Simulation summary

## 6R-I2Pb
GGA-PBE results
electron effective mass m*: 0.34 m_e

## Nb2Mo4IrPt (space group Pm), -1.6% uniaxial strain along [010]
r2SCAN meta-GGA results
atomic volume: 16 Å³ per atom

## anti-CdCl2-type Cs2O (space group R-3m, no. 166), -1% biaxial strain parallel to (0001)
HSE06 hybrid DFT results
calculated E_g (direct): 2.548 eV
experiment: unstrained Cs2O (R-3m): smallest direct gap 2.2 eV (powder, 4.2 K, optical absorption)

## Al2Zr2O7 (space group C2/m), at 8 GPa
GGA-PBEsol results
reciprocal of the direction-averaged inverse hole effective mass: 1.576 m_e

## F6K2Si (space group Fm-3m, no. 225), -1% biaxial strain parallel to (111)
HSE06@PBE results
calculated electronic band gap: 10.5 eV
experiment: unstrained F6K2Si (Fm-3m): optical gap 9.6 eV (powder, 7.3 K, exciton peak in synchrotron VUV luminescence excitation spectrum)

## Hf3ZrO8 (space group Pmm2), +3% uniaxial strain along [010]
GGA-PBE results
longest center-to-vertex distance in the O coordination polyhedron: 2.109 Å
mean transverse normal strain: -0.936 %

## Hg4InSr2Tl (space group R-3m, no. 166)
MACE-MPA-0 (machine-learned potential) results
remark: without LO-TO splitting
highest Γ-point phonon frequency: 101 cm-1

## GeSiTaTi (space group Pmmm, no. 47)
GGA-PBE results
DOS within ~0.2 eV of E_F: 0.542 states/eV per atom

## Li4Zn2SiGeO8 (space group Pm)
MACE-MPA-0 (machine-learned potential) results
remark: without LO-TO splitting
highest Γ-point phonon frequency: 834 cm-1

## Ba2Bi2O5 (space group P21/c)
BLYP results
reciprocal of the direction-averaged inverse hole effective mass: 1.499 m_e

## FeNi6Os (space group C2/m, no. 12)
GGA-PBE results
DOS within ~0.2 eV of E_F: 1.142 states/eV per atom
spin polarization near E_F: -17.64 %
largest local spin magnetic moment μ_spin: 2.916 μ_B

## HfMoNbO8Zr (space group P2, no. 3)
CHGNet 0.3.0 (machine-learned potential) results
Hill-averaged shear modulus G_H: 23.38 GPa
modulus of elasticity (Hill average): 66.28 GPa
Poisson's ratio ν_H in the Hill approximation: 0.418
longitudinal wave velocity of the polycrystalline aggregate: 5.378 km s⁻¹
S-wave velocity of the polycrystalline material: 2.023 km s⁻¹
elastic Debye temperature θ_D: 282.1 K

## AlGa2LuO6 (space group R3, no. 146), uniaxially strained by +1% along [0001]
GGA-PBE results
electron effective mass m*: 0.30 m_e

## GeN8Si5 (space group Pm, no. 6), +0.5% biaxial strain parallel to (010)
GGA-PBEsol results
strain-induced change in total energy: 0.815 meV atom⁻¹
average in-plane stress (σ_xx + σ_yy)/2 (tensile > 0): 2.603 GPa

## B2GaInN4 (space group I-4, no. 82), under an applied pressure of 10 GPa
GGA-PBE results
calculated E_g (direct): 2.968 eV

## IrCuAl2 (space group P4/mmm)
vdW-DF results
remark: doubtful: it includes the strain energy of another functional's geometry
ΔE_f: -0.5 eV atom⁻¹

## Hf2NbSi4Ta (space group Pmmm, no. 47), under an applied pressure of 12 GPa
GGA-PBE results
lattice constant a: 3.660 Å
b: 4.537 Å
c-axis length: 7.473 Å
density: 9.944 g/cm³
mean nearest-neighbor separation: 2.598 Å
mean bond length between the Nb site and its 12 nearest neighbours: 2.801 Å

## rhombohedral BaO3Ti (space group R3m, no. 160), uniaxially strained by +1.5% along [0001]
GGA-PBEsol results
calculated electronic band gap: 2.3 eV
experiment: BaO3Ti (P4mm): band gap 3.3 eV (n-type)

## Cd2SnSe2Te (space group P3m1)
GGA-PBE results
atomic volume: 27 Å³ per atom

## GeNi3Pd3Si2 (space group P-6, no. 174)
PET-OMat-S (machine-learned potential) results
ΔE_f: -0.6 eV atom⁻¹

## cubic KO3Ta, +1.6% equibiaxial strain in (001), other strain components zero
GGA-PBE results
ε_∞ (isotropic average): 5.430
orientationally averaged refractive index in the long-wavelength limit: 2.330
birefringence Δn (n_e − n_o): -0.013
experiment: unstrained KO3Ta (Pm-3m): electronic permittivity 4.592; unstrained KO3Ta (cubic perovskite, Pm-3m): refractive index 2.24 (single crystal, paraelectric phase)

## AgCo2Ti (space group Pmm2, no. 25)
optB88-vdW results
DOS within ~0.2 eV of E_F: 0.939 states/eV per atom
mean carrier speed at the Fermi energy: 2.348 10⁵ m/s
spin polarization near E_F: -18.31 %
largest local spin magnetic moment μ_spin: 0.834 μ_B

## NZr (space group P63/mmc, no. 194)
GGA-PBE results
DOS within ~0.2 eV of E_F: 0.346 states/eV per atom
mean carrier speed at the Fermi energy: 5.676 10⁵ m/s

## Sb2Se2SnTe2 (space group R-3m, no. 166), +1.6% biaxial strain parallel to (0001)
DFT-LDA results
remark: doubtful
strain-induced change in total energy: 3.046 meV atom⁻¹

## CdMg2O8Zn5 (space group R3m, no. 160), -0.75% biaxial strain parallel to (0001)
SevenNet-0 (machine-learned potential) results
atomic volume: 13 Å³ per atom

## trigonal Te (space group P3221), +0.8% uniaxial strain along [1-100]
GGA-PBEsol results
mean transverse normal strain: -0.206 %

## Br2MnN2V (space group P-6m2, no. 187), +0.75% biaxial strain parallel to (0001)
DFT-LDA results
calculated electronic band gap: 0.0 eV

## antifluorite Na2O, +0.8% biaxial strain parallel to (110)
PET-OMat-S (machine-learned potential) results
atomic volume: 15 Å³ per atom
experiment: unstrained Na2O (Fm-3m): volume 14.25 Å³/atom (diffraction)

## MoN2Ti (space group Cc, no. 9), +0.75% biaxial strain parallel to (100)
r2SCAN meta-GGA results
DOS within ~0.4 eV of E_F: 0.377 states/eV per atom
strain-induced change in total energy: 1.895 meV atom⁻¹
average in-plane stress (σ_xx + σ_yy)/2 (tensile > 0): 4.638 GPa

## WMoN2 (space group Imm2), +1.6% biaxial strain in the (010) plane, other dimensions held
AM05 results
DOS within ~0.2 eV of E_F: 0.440 states/eV per atom

## HfSSi (space group P4/nmm, no. 129), with the lattice vectors of HfSiSe
r²SCAN+rVV10 results
calculated electronic band gap: 0.0 eV
experiment: unstrained HfSSi (PbFCl-type tetragonal, P4/nmm): band gap 0 eV (metallic, no gap)

## C3Nb2Ta (space group Cm, no. 8)
LAK results
DOS within ~0.2 eV of E_F: 0.767 states/eV per atom